First-principles data

Crystal & Symmetry & System & Method & Remark & Result & experiment \\
\hline
Mo3WSi8 & Immm & (010) surface, 11.7 Å film & PET-MAD-S 1.6 (machine-learned potential) & - & surface energy γ 2.10 J/m² & - \\
VB2 & - & (11-20) film, about 8 Å thick & LDA & - & density of states N(E) averaged over approximately E$_F$ ± 0.2 eV 0.363 states/eV per atom & - \\
AuCuO & Cmme & neutral Au on the Cu site, 24-atom host supercell, chemical potentials taken from the elemental phases & PBE & doubtful & ΔE$_f$ 0.89 eV & - \\
bcc elemental silver & - & - & PBEsol & - & cell volume per atom 16.8 Å³ per atom & Ag (Fm-3m): volume 17.05 Å³/atom (293 K, diffraction) \\
Fe$_2$Si (diiron silicide) & P$\bar{3}$m1 & (10$\bar{1}$0)-oriented surface, film 10.2 angstroms in thickness & PBE & - & density of states N(E) averaged over approximately E$_F$ ± 0.2 eV 0.696 states/eV per atom; spin polarisation of the electronic states near the Fermi level -1.40 %; largest local magnetic moment (spin contribution) 2.531 Bohr magnetons & - \\
ZrB12 & Fm-3m & (001) surface, 3.7 Å film & PBEsol & - & electron work function 5.95 eV & - \\
Mg$_2$SSe$_6$Si & R3 & freestanding sheet, layer count 3 & PBE+D3(BJ) & doubtful & electron work function 5.02 eV & - \\
Fe$_2$As (diiron arsenide) & P4/nmm & Cu replacing Fe (12-fold site), 1 out of 16 & PBEsol & - & density of states N(E) averaged over approximately E$_F$ ± 0.4 eV 0.990 states/eV per atom; spin polarisation of the electronic states near the Fermi level -48.97 %; net spin magnetic moment per cell 22.19 Bohr magnetons; largest local magnetic moment (spin contribution) 2.076 Bohr magnetons & - \\
orthorhombic silicon disulfide & - & In replacing Si, 1 out of 16 & PET-OMat-S+D3(BJ) (machine-learned potential) & - & energy of substitution 1.63 eV & - \\
AsNbPTa (0 1 0) & Imm2 & film 5.1 angstroms in thickness & PBE & - & electron work function 4.43 eV & - \\
ScIn3Si4O14 & C2 & - & PBE & doubtful: it includes the strain energy of another functional's geometry & mixing enthalpy with respect to C2/m In$_2$Si$_2$O$_7$ and C2/m Sc$_2$Si$_2$O$_7$ 2.227 meV per atom & - \\
Cu$_2$O$_6$WZr (11$\bar{2}$0) & R$\bar{3}$ & film 5.2 angstroms in thickness & PBEsol & - & average nearest-neighbor distance 1.859 Å; z$_{max}$ − z$_{min}$ of the slab's atomic positions 5.375 Å; min. internuclear distance 1.796 Å & - \\
As4S3Se3 & Cm & sheet, 2 layers & PBEsol+D3(BJ) & doubtful & ionization potential 5.08 eV & - \\
KNaTe (0 0 1) & Pnma & film 9.2 angstroms in thickness & HSE06@PBE & - & computed minimum direct energy gap 2.506 eV & - \\
PtCuAl4 & I422 & - & PBE & doubtful & density of states N(E) averaged over approximately E$_F$ ± 0.2 eV 0.398 states/eV per atom & - \\
Al$_6$CuNi$_2$Pt (11$\bar{2}$0) & P3m1 & film 8.2 angstroms in thickness & r2SCAN & - & average nearest-neighbor distance 2.419 Å; z$_{max}$ − z$_{min}$ of the slab's atomic positions 6.444 Å; min. internuclear distance 2.377 Å & - \\